{"compound": "PtCuAg", "space_group": "P3m1", "method": "r2SCAN meta-GGA", "platinum electric field gradient (Vzz) [×10²¹ V/m²]": 4.17, "electric field gradient asymmetry η at the platinum nucleus": 0.00}
{"compound": "hexagonal LaBr3", "space_group": "P63/m", "system": "using the r2SCAN-rVV10 relaxed structure", "method": "G0W0@r2SCAN, plus r2SCAN's shift by spin-orbit coupling", "calculated minimum direct band gap [eV]": 5.35, "expt.": "band gap = 5.9 eV"}